Ga2AsN (P-4m2, No. 115) was studied in revPBE (remark: doubtful: it includes the strain energy of another functional's geometry), where its energy of mixing from GaAs and GaN in the F-43m structure equals 320.0 meV/atom. Within PBEsol, TiCoSi (P-62m, No. 189) is found to have a density of states within about 0.4 eV of the Fermi level of 0.738 states/eV per atom. ordered MoS0.5Se1.5 (P21/m, No. 11) was studied in vdW-DF, where its hole mass (harmonic mean over directions) equals 0.902 m_e. The (110) face of Ni2CuZn3 (P4/mmm, No. 123) (7.6 Å thick) was studied in BLYP (remark: doubtful: it includes the strain energy of another functional's geometry), where its surface energy equals 0.78 J/m2. rocksalt cadmium selenide was studied in PET-OMAD-S (machine-learned potential), where its longitudinal speed of sound in a polycrystal equals 3.868 km/s, its transverse speed of sound in a polycrystal equals 2.064 km/s and its elastic Debye temperature equals 243.8 K. As measured, CdSe (P63mc) has a longitudinal speed of sound of 3.86 km/s (single crystal, 300 K, piezoelectrically active mode), a transverse speed of sound of 1.622 km/s (polycrystal, 295 K, ultrasonic pulse-echo) and a Debye temperature of 181 K. Within PBEsol, HfZr2N3 (I4/mmm, No. 139) is found to have a density of states within about 0.2 eV of the Fermi level of 0.308 states/eV per atom, a shear modulus (Hill average) of 164.7 GPa, a Young's modulus (Hill average) of 412.1 GPa, an elastic constant C11 of 486.1 GPa, an elastic constant C12 of 226.5 GPa and an elastic constant C13 of 111.8 GPa. LaIrSi3 (I4mm, No. 107) was studied in LDA, where its density of states within about 0.2 eV of the Fermi level equals 0.305 states/eV per atom. The (11-20) face of HfTaSi2 (R-3m, No. 166) (3.7 Å thick) was studied in PBE (remark: doubtful: it includes the strain energy of another functional's geometry), where its surface energy equals 1.81 J/m2. Within PBEsol, the Si_{Sn}^{×} defect (next to 1 Si and 3 Sn) in ordered Sn0.375Si0.625 (P1, No. 1) (periodic cell with 32 atoms) is found to have a mean outward shift of the defect site's first shell of neighbours of -0.177 Å and a largest shift of a host atom of 0.187 Å. The (100) face of tetragonal copper cadmium germanium selenide (14.3 Å thick) was studied in PBEsol, where its mean distance to the nearest neighbour equals 2.372 Å, its distance between the film's outermost nuclei equals 14.47 Å and its shortest distance between two atoms equals 2.236 Å. PdAuSn8 (C222, No. 21) was studied in PBE, where its lattice constant a equals 6.622 Å, its lattice constant b equals 11.77 Å, its lattice constant c equals 6.540 Å, its density equals 8.168 g/cm³, its mean distance to the nearest neighbour equals 2.839 Å and its shortest distance between two atoms equals 2.825 Å. CoPtGeSi (Pmn21, No. 31) was studied in r2SCAN, where its lattice constant a equals 3.493 Å, its lattice constant b equals 5.334 Å, its lattice constant c equals 6.012 Å, its density equals 10.52 g/cm³, its mean distance to the nearest neighbour equals 2.348 Å and its shortest distance between two atoms equals 2.327 Å. Within PBE+D3(BJ), the Br_{S} defect (next to 3 Nb) in NbWS4 (P-6m2, No. 187) (sublattice concentration 1/16) is found to have a density of states within about 0.4 eV of the Fermi level of 0.277 states/eV per atom. The Ga_{Si} defect in ordered Ge1.5Si1.5N4 (R-3m, No. 166) (sublattice concentration 1/6) was studied in PBEsol, where its calculated widest gap near the Fermi level equals 2.250 eV and its calculated gap between filled and empty levels equals 0.000 eV. The (11-20) face of AgCuAl2 (R3m, No. 160) (7.2 Å thick) was studied in vdW-DF (remark: doubtful: it includes the strain energy of another functional's geometry), where its surface energy equals 0.92 J/m2. Within r2SCAN, the P_{N} defect (site 3 of 4) in ordered Al0.5In0.5N (Cm, No. 8) (sublattice concentration 1/16) is found to have a calculated widest gap near the Fermi level of 0.511 eV and a calculated gap between filled and empty levels of 0.511 eV. In experiments on Al0.5In0.5N (alloy, wurtzite, P63mc), the optical gap is 2.56 eV (film, sputtered on sapphire, degenerate n-type 10^20-10^21 cm-3, Burstein-Moss shifted).